{"formula": "RuCo", "sg": "Cm", "case": "-3% uniaxial strain along [001]", "xc": "PBE", "electronic DOS in a window of about ±0.2 eV centered on the Fermi energy [states/eV per atom]": 1.252, "degree of spin polarisation around EF [%]": -2.08, "max. atomic spin moment ms [Bohr magnetons]": 0.803}
{"formula": "titanium molybdenum nitride TiMoN", "sg": "I4_1md", "xc": "PBEsol", "cell length a [angstrom]": 4.190, "lattice constant c [angstrom]": 8.081, "crystallographic density Dx [g/cm^3]": 7.388, "average nearest-neighbor distance [angstrom]": 2.039, "min. N–1NN distance [angstrom]": 2.030, "maximum first-shell N–neighbour separation r_max [angstrom]": 2.095}
{"formula": "NbMo2ReS8", "case": "sheet, +2% biaxial strain in its plane", "xc": "PBE", "VBM depth below vacuum [eV]": 5.42}
{"formula": "NbTaSrLi2Se7", "sg": "Cmmm", "xc": "PBEsol", "volume per atom [Å³/atom]": 22.4}
{"formula": "hexagonal cesium magnesium trichloride", "case": "-4.5% biaxial strain in the (0001) plane", "xc": "PBE", "cell length a [angstrom]": 7.100, "lattice constant c [angstrom]": 6.313, "crystallographic density Dx [g/cm^3]": 3.176, "average nearest-neighbor distance [angstrom]": 2.719, "min. Cl–1NN distance [angstrom]": 2.511, "maximum first-shell Cl–neighbour separation r_max [angstrom]": 2.511, "lab value": "unstrained CsMgCl3 (P63/mmc): a = 7.269, c = 6.187 Å; unstrained CsMgCl3 (hexagonal, CsNiCl3 type, P63/mmc): density = 3.07 g/cm³ (single crystal, directly measured density)"}
{"formula": "full-Heusler AlFeCo2", "xc": "LAK", "computed bandgap energy [eV]": 0.00}
{"formula": "magnesium scandium niobium oxide Mg2ScNbO6", "sg": "P4/mmm", "xc": "r2SCAN", "remark": "doubtful", "mh* (harmonic average over directions) [mₑ]": 1.745}
{"formula": "zincblende gallium(III) nitride", "case": "-1.5% uniaxial strain along [111]", "xc": "r2SCAN+D3(BJ)", "elastic strain energy [meV/atom]": 3.199, "stress along the uniaxial loading direction (positive for tension) [GPa]": -5.753}
{"formula": "indium aluminum nitride InAlN2", "sg": "P3m1", "xc": "PBE0", "computed Eg^dir [eV]": 2.770, "lab value": "Al0.5In0.5N (alloy, wurtzite, P63mc): optical gap = 2.56 eV (film, sputtered on sapphire, degenerate n-type 10^20-10^21 cm-3, Burstein-Moss shifted)"}
{"formula": "tantalum germanide TaGe", "sg": "F-43m", "xc": "PET-OMAD-S (machine-learned potential)", "volume per atom [Å³/atom]": 24.1}
{"formula": "GeCoSi", "sg": "F-43m", "xc": "PBEsol", "electronic DOS in a window of about ±0.2 eV centered on the Fermi energy [states/eV per atom]": 0.422, "average vF [10⁵ m/s]": 6.583, "Hill shear modulus [GPa]": 52.24, "Young's modulus (Voigt–Reuss–Hill average) [GPa]": 141.0, "elastic modulus C11 [GPa]": 211.7, "elastic modulus C12 [GPa]": 128.3}
{"formula": "MoW3S4Te4", "sg": "Pm", "case": "+2% uniaxial strain along [010]", "xc": "r2SCAN+D3(BJ)", "cell length a [angstrom]": 5.893, "unit cell dimension b [angstrom]": 3.405, "lattice constant c [angstrom]": 13.39, "crystallographic density Dx [g/cm^3]": 7.950, "average nearest-neighbor distance [angstrom]": 2.550, "min. Te–1NN distance [angstrom]": 2.698}
{"formula": "W2B (ditungsten boride)", "sg": "I4/mcm", "xc": "revTPSS", "electronic DOS in a window of about ±0.2 eV centered on the Fermi energy [states/eV per atom]": 0.572}
{"formula": "zirconium tungsten carbide ZrWC2", "sg": "P-6m2", "case": "-1% biaxial strain in the (0001) plane", "xc": "revPBE", "electronic DOS in a window of about ±0.2 eV centered on the Fermi energy [states/eV per atom]": 0.664, "average vF [10⁵ m/s]": 3.043, "elastic strain energy [meV/atom]": 4.621, "avg. in-plane stress (+ = tension) [GPa]": -5.904}
{"formula": "intermetallic RuFe2Ni", "sg": "P4/mmm", "case": "at 5 GPa", "xc": "PBE", "cell length a [angstrom]": 3.001, "lattice constant c [angstrom]": 5.261, "crystallographic density Dx [g/cm^3]": 9.515, "average nearest-neighbor distance [angstrom]": 2.475, "min. Ni–1NN distance [angstrom]": 2.453, "maximum first-shell Ni–neighbour separation r_max [angstrom]": 3.001}
{"formula": "hafnium zirconium oxide HfZr3O8", "sg": "I-42m", "case": "-0.8% biaxial strain in the (110) plane", "xc": "PBE", "cell length a [angstrom]": 5.108, "lattice constant c [angstrom]": 10.45, "crystallographic density Dx [g/cm^3]": 7.067, "average nearest-neighbor distance [angstrom]": 2.072, "min. Hf–1NN distance [angstrom]": 2.059, "maximum first-shell Hf–neighbour separation r_max [angstrom]": 2.070}
{"formula": "Al4N3Sb", "sg": "P3m1", "case": "at 2 GPa", "xc": "r2SCAN", "cell length a [angstrom]": 3.083, "lattice constant c [angstrom]": 13.59, "crystallographic density Dx [g/cm^3]": 4.034, "average nearest-neighbor distance [angstrom]": 1.989, "mean radius of the first coordination shell around the aluminum site [angstrom]": 1.883}
{"formula": "Nb2Se3S", "case": "atomically thin sheet, +0.75% biaxial strain in its plane", "xc": "GFN1-xTB (tight binding)", "electronic DOS in a window of about ±0.2 eV centered on the Fermi energy [states/eV per atom]": 1.380, "elastic strain energy [meV/atom]": 0.738, "mean in-plane 2D stress (positive = tensile) [N/m]": 0.466}
{"formula": "Ge4SSe3", "sg": "Pmc2_1", "case": "-3% uniaxial strain along [100]", "xc": "rev-vdW-DF2", "maximum first-shell Se–neighbour separation r_max [angstrom]": 2.615, "mean transverse normal strain [%]": 1.490}
{"formula": "iron cobalt tungsten oxide FeCoW2O8", "sg": "P2", "xc": "MACE-MPA-0 (machine-learned potential)", "remark": "without LO-TO splitting", "top zone-centre optical mode [cm⁻¹]": 820}
{"formula": "tantalum niobium oxide TaNbO5", "sg": "P2/m", "case": "-2.25% uniaxial strain along [010]", "xc": "PBEsol", "computed bandgap energy [eV]": 2.79}
{"formula": "α-Ti", "sg": "P63/mmc", "case": "at 4 GPa", "xc": "PBEsol", "volume per atom [Å³/atom]": 16.1, "lab value": "Ti (P63/mmc) at ambient pressure: volume = 17.66 Å³/atom (diffraction)"}
{"formula": "tantalum tungsten rhenium selenide TaW2ReSe8", "sg": "Pmm2", "case": "+1.6% uniaxial strain along [001], other dimensions held", "xc": "PBE+D3(BJ)", "average nearest-neighbor distance [angstrom]": 2.538, "min. Se–1NN distance [angstrom]": 2.519, "maximum first-shell Se–neighbour separation r_max [angstrom]": 2.578}
{"formula": "magnesium metagermanate ilmenite", "case": "+1.5% uniaxial strain along [11-20]", "xc": "LDA", "mean transverse normal strain [%]": -0.398}
{"formula": "YCl3 (yttrium(III) chloride)", "case": "atomically thin sheet, -1.5% biaxial strain in its plane", "xc": "PBE", "remark": "doubtful", "effective mass of electrons [mₑ]": 1.99}
{"formula": "intermetallic YAuCu4", "sg": "F-43m", "case": "+3% biaxial strain in the (001) plane", "xc": "PBEsol", "electronic DOS in a window of about ±0.2 eV centered on the Fermi energy [states/eV per atom]": 0.532}
{"formula": "Cd5HgSe6", "sg": "P-3m1", "xc": "PBEsol", "cell length a [angstrom]": 3.974, "lattice constant c [angstrom]": 19.61, "crystallographic density Dx [g/cm^3]": 7.652, "average nearest-neighbor distance [angstrom]": 2.813, "min. Se–1NN distance [angstrom]": 2.807, "maximum first-shell Se–neighbour separation r_max [angstrom]": 2.847}
{"formula": "erbium nickel silicide ErNi2Si2", "sg": "I4/mmm", "case": "+1.5% biaxial strain in the (100) plane", "xc": "PBEsol", "remark": "doubtful", "elastic strain energy [meV/atom]": 4.560}
{"formula": "As2Br2ClI3", "case": "sheet", "xc": "HSEsol", "computed Eg^dir [eV]": 3.086}
{"formula": "YCrB2", "sg": "P63/mmc", "xc": "PBE", "max. atomic spin moment ms [Bohr magnetons]": 0.000}
{"formula": "cadmium zinc selenide CdZn2Se3", "sg": "P3m1", "case": "+1.5% uniaxial strain along [11-20], other dimensions held", "xc": "Stillinger-Weber (force field)", "elastic strain energy [meV/atom]": 1.949, "stress along the uniaxial loading direction (positive for tension) [GPa]": 1.704}
{"formula": "α-gallium(III) oxide", "sg": "R-3c", "case": "-2.4% biaxial strain in the (0001) plane", "xc": "PET-OMat-S (machine-learned potential)", "volume per atom [Å³/atom]": 9.8, "lab value": "unstrained Ga2O3 (C2/m): volume = 10.44 Å³/atom (273 K, diffraction)"}